Computed values

PW91 predicts that cubic Laves phase ZrNi₂ has a volume of 14.1 Å³ per atom. When it is measured, the volume is 13.84 Å³/atom (diffraction). PBE predicts that cubic Mo₆IrAu in Pm3̄ ((110) plane strained biaxially by +1%) has a density of states within about 0.2 eV of the Fermi level of 1.078 states/eV per atom, an energy relative to the unstrained cell of 2.890 meV/atom and a mean in-plane stress, positive in tension of 2.990 GPa. GFN1-xTB (tight binding) predicts that hexagonal NbSe₂ (niobium(IV) selenide) in P6₃/mmc (P = 2 GPa) has a volume of 17.0 Å³ per atom. As measured, NbSe2 (P63/mmc) at ambient pressure has a volume of 21.44 Å³/atom (diffraction). r2SCAN gives tetragonal ordered Cd₀.₅Zn₀.₅S in P4̄m2 a lattice constant a of 3.955 Å, a lattice constant c of 5.705 Å, a density of 4.501 g/cm³ and a mean distance to the nearest neighbour of 2.398 Å.